Calculated properties

1. rock-salt silver chloride (#225), P = 4 GPa: PET-OMat-S (machine-learned potential) V/N 20.3 Å³ per atom [measured: AgCl (Fm-3m) at ambient pressure: volume 21.33 Å³/atom (diffraction)]
2. rock-salt potassium fluoride: LDA V/N 17.1 Å³ per atom [measured: volume 19.11 Å³/atom (diffraction)]
3. tetragonal Zr<sub>2</sub>Au (#139): r²SCAN V/N 21.1 Å³ per atom [measured: volume 20.52 Å³/atom (diffraction)]
4. rock-salt NaCl (Fm-3m): r²SCAN V/N 21.9 Å³ per atom [measured: volume 22.42 Å³/atom (295 K, diffraction)]
5. Mo3C (Cmcm), at 6 GPa: PBE V/N 12.7 Å³ per atom
6. orthorhombic VGaS<sub>4</sub> (#65): SevenNet-l3i5 (machine-learned potential) (remark: doubtful: it relaxed to a cell whose proportions differ from the given one's by over 8%) V/N 20.2 Å³ per atom
7. tetragonal WVO<sub>4</sub> (#119): r²SCAN V/N 10.3 Å³ per atom
8. orthorhombic ordered SnZr<sub>0.5</sub>Ti<sub>0.5</sub>O<sub>3</sub> (#38), biaxially strained by -1.5% in the (001) plane: r²SCAN V/N 13.6 Å³ per atom
9. orthorhombic Al<sub>4</sub>CoNiIr<sub>2</sub> (#65): PBEsol V/N 12.5 Å³ per atom
10. Rb2Zr2O5 (P4/mmm): SevenNet-0 (machine-learned potential) V/N 17.4 Å³ per atom
11. orthorhombic Al<sub>3</sub>Ni<sub>3</sub>Zr<sub>2</sub>Y (#44), biaxially strained by -1.2% in the (001) plane: PBE V/N 16.5 Å³ per atom
12. hexagonal CsNiCl<sub>3</sub> (cesium nickel chloride) (#194): vdW-DF-cx V/N 25.6 Å³ per atom [measured: volume 25.93 Å³/atom (100 K, diffraction)]
13. trigonal MoTaS<sub>2</sub>Se<sub>2</sub> (#156), biaxially strained by -1.5% in the (0001) plane: rev-vdW-DF2 V/N 19.6 Å³ per atom
14. tetragonal PtCoSi<sub>2</sub> (#99): PET-OMat-S (machine-learned potential) V/N 13.1 Å³ per atom
15. Ru5Co3Ni2 (Cmmm): MACE-MPA-0 (machine-learned potential) V/N 12.4 Å³ per atom
16. orthorhombic Sn<sub>8</sub>NiCo (#21): optB86b-vdW V/N 22.5 Å³ per atom
17. Cd2Hg2STe3 (Pm), +2.4% biaxial strain in the (100) plane: PW91 V/N 34.2 Å³ per atom
18. cubic CuZr<sub>3</sub> (#221): PET-OMat-S (machine-learned potential) V/N 20.1 Å³ per atom
19. monoclinic ordered SnS<sub>1.25</sub>Te<sub>0.75</sub> (#8): PBE+D3(BJ) V/N 25.9 Å³ per atom
20. In3AlBi4 (P3m1): MACE-MPA-0+D3(BJ) (machine-learned potential) V/N 36.3 Å³ per atom
21. hexagonal SnZnTi<sub>4</sub>N<sub>2</sub> (#187), biaxially strained by -0.5% in the (0001) plane: LDA V/N 13.0 Å³ per atom
22. CaCo2SnO6 (R32): PBEsol V/N 9.8 Å³ per atom
23. MnFeCo (I4mm): MEAM (force field) V/N 11.7 Å³ per atom
24. rock-salt AlAs (Fm-3m): PBEsol V/N 18.1 Å³ per atom [measured: AlAs (F-43m): volume 22.67 Å³/atom (diffraction)]